First-principles data

Compound & Symmetry & System & measured & Method & Remark & Result \\
\hline
Ge8SiC7 & P3m1, trigonal & at 0.5 GPa & - & rev-vdW-DF2 & - & near-Fermi-level density of states (DOS, window half-width ≈ 0.4 eV) 0.249 states/eV per atom \\
NiSb2O6 & Cmmm, orthorhombic & - & NiSb2O6 (P42/mnm): ordered moment = 1.6 μB (for Ni, 1.5 K, neutron powder diffraction) & PBEsol & - & near-Fermi-level density of states (DOS, window half-width ≈ 0.4 eV) 0.207 states/eV per atom; spin polarisation near the Fermi level -38.42 %; maximum spin magnetic moment on a single atom 1.588 μ_B \\
WAu3 & Pmmn, orthorhombic & - & - & LDA & - & near-Fermi-level density of states (DOS, window half-width ≈ 0.4 eV) 1.004 states/eV per atom \\
Sn3Pb3C4Ge2 & Pmm2 & -3% uniaxial strain along [100] & - & HSE06 & - & near-Fermi-level density of states (DOS, window half-width ≈ 0.4 eV) 0.108 states/eV per atom \\
CuGaO2 & C2 & C2 order & - & r2SCAN & doubtful: the average over energy may be far from the value at the Fermi level itself, and can even change the other way & near-Fermi-level density of states (DOS, window half-width ≈ 0.4 eV) 0.291 states/eV per atom \\
Pd3Ni3GeSi5 & P4mm & -1.2% uniaxial strain along [110] & - & MGGAC & - & near-Fermi-level density of states (DOS, window half-width ≈ 0.4 eV) 0.278 states/eV per atom \\
Al6PSb5 & Pmmm & at 4.5 GPa & - & HSE06 & - & near-Fermi-level density of states (DOS, window half-width ≈ 0.4 eV) 0.383 states/eV per atom \\
Mn13Sn3 & Pm-3m, cubic & - & - & PBEsol & doubtful & near-Fermi-level density of states (DOS, window half-width ≈ 0.4 eV) 1.238 states/eV per atom; spin polarisation near the Fermi level 28.19 %; maximum spin magnetic moment on a single atom 3.291 μ_B \\